formula & symmetry & system & method & computed energy gap [eV] & observed \\
\hline
CaIn$_2$S$_2$Te$_2$ & C2 & - & GAM & 1.71 & - \\
Au2CuSn3 & Cmcm & (010) surface, 11.2 Å film & r2SCAN & 0.00 & - \\
Ir$_3$RhSr$_2$ & R$\bar{3}$m & - & PBEsol+DMFT & 0.00 & - \\
(11$\bar{2}$0) ordered In$_{0.75}$Ga$_{0.25}$As surface & P3m1 & film thickness 4.2 Å & rev-vdW-DF2 & 1.74 & bulk In0.75Ga0.25As (alloy, F-43m): band gap = 0.57 eV (13 K, photoluminescence) \\
(10$\bar{1}$1) Mo$_3$N$_2$ surface & R$\bar{3}$m & film thickness 4.9 Å & HSE06 & 0.00 & - \\
(001) Au$_2$TiZn$_2$ surface & Cmcm & film thickness 4.3 Å & r2SCAN+SOC & 0.00 & - \\
(11$\bar{2}$0) MgO surface & P6$_3$mc & film thickness 8.1 Å & HISS & 5.31 & bulk MgO (magnesia, Fm-3m): band gap = 7.8 eV \\
Co$_2$GeNSr & Cmcm & - & r2SCAN & 0.00 & - \\